Computed values

When LaNiO$_2$ [C2/m, monoclinic] is calculated with r2SCANh, the formation energy is -2.5 eV per atom.
We ran r2SCAN on Ge$_2$O$_5$W [C2, monoclinic] and found that its formation energy is -1.7 eV per atom.
We ran r2SCAN on AlB2-type B$_2$Cr (without spin polarization) and found that its formation energy is -0.2 eV per atom. Experiment gives B2Cr (P6/mmm) a formation enthalpy of -119 kJ/mol (at 298 K, by solute-solvent drop calorimetry).
When In$_2$O$_8$Zn$_4$ [P2/m, monoclinic] is calculated with r2SCAN, the formation energy is -1.4 eV per atom.
When Cr$_3$Sn$_5$Y$_2$ [Imma, orthorhombic] is calculated with r2SCAN, the formation energy is -0.3 eV per atom.
When BNiTe$_3$ [R$\bar{3}$, rhombohedral] is calculated with r2SCAN, the formation energy is -0.1 eV per atom.
We ran r2SCAN+U on O$_4$OsV [I4$_1$md, tetragonal] and found that its formation energy is -1.8 eV per atom.
We ran r2SCAN+rVV10 on PtBeSe3 [P3m1] and found that its formation energy is -0.6 eV per atom.
When Co$_7$Si [Fm$\bar{3}$m, cubic] is calculated with r2SCAN, the formation energy is -0.1 eV per atom.
When BiNbSe$_4$ [P2/c, monoclinic] is calculated with r2SCAN+rVV10, the formation energy is -0.6 eV per atom.
We ran r2SCAN+U+rVV10 on Ni$_3$O$_5$Sn [P3, trigonal] and found that its formation energy is -1.4 eV per atom.
When As$_6$Hf$_3$Mo [P$\bar{3}$1m, trigonal] is calculated with r2SCAN+rVV10, the formation energy is -0.6 eV per atom.
We ran r2SCAN on LaMn$_2$P$_4$ [I4/mmm, tetragonal] and found that its formation energy is -0.7 eV per atom.
When Cr$_2$S$_5$Sn$_2$ [Pc, monoclinic] is calculated with r2SCAN+rVV10, the formation energy is -0.8 eV per atom.
We ran r2SCAN+rVV10 on Bi$_2$Cu$_2$Se$_5$ [R$\bar{3}$m, rhombohedral] and found that its formation energy is -0.3 eV per atom.
We ran r2SCAN on Zn3MnVN4 [P21] and found that its formation energy is -0.4 eV per atom.
We ran r2SCAN+U on CoMn$_2$O$_5$ [Cmcm, orthorhombic] and found that its formation energy is -1.5 eV per atom.
When CoMn [Pm$\bar{3}$m, cubic] is calculated with r2SCAN, the formation energy is -0.1 eV per atom.
We ran r2SCAN on Sr3TaO5 [P21] and found that its formation energy is -3.1 eV per atom.
When N$_2$TiZn [P$\bar{4}$m2, tetragonal] (without spin polarization) is calculated with r2SCAN, the formation energy is -1.0 eV per atom.
When Ca$_6$O$_8$Tc [Fm$\bar{3}$m, cubic] is calculated with r2SCAN, the formation energy is -3.0 eV per atom.
We ran r2SCAN+rVV10 on Fe$_2$S$_2$Se [P$\bar{1}$, triclinic] and found that its formation energy is -0.5 eV per atom.
When AgCo$_4$Cu$_5$La$_2$ [C2/m, monoclinic] is calculated with r2SCAN, the formation energy is 0.0 eV per atom.
We ran r2SCAN on BGa [P1, triclinic] and found that its formation energy is 0.1 eV per atom.